crystal; symmetry; case; theory; volume [Å³ per atom]; measured
V6CO2; P-31m; -; r2SCAN; 10.6; -
PdAu; R-3m; -; EAM (force field); 15.8; -
MgHg2Hf3Ti3Ag3; Cmm2; +0.5% uniaxial deformation along [010]; r2SCAN; 19.2; -
BaTiSn2O6; P4mm; -; PBEsol; 13.1; -
Ga4TiO8; C2/m; under 4 GPa; PBEsol; 10.9; -
Y2Pt2In; Immm; -; BEEF-vdW; 22.6; -
Ti4RuAu; P4/mmm; -; SevenNet-0 (machine-learned potential); 16.4; -
Sc4Sn3Ge; Pmm2; -3% uniaxial deformation along [001]; r2SCAN; 22.2; -
ZrTi5N8; Cmmm; -; OFR2; 10.6; -
Pd7PbP2; I4/mmm; under biaxial strain of +1.2% in the (001) plane; PBEsol; 15.7; -
ZnS; P63mc; under 5 GPa; Stillinger-Weber (force field); 18.9; ZnS (10-layer polytype, P63mc) at ambient pressure: volume 19.76 Å³/atom (diffraction)
Zr6RuTeSe; P-6; -; PET-OMat-S (machine-learned potential); 20.9; -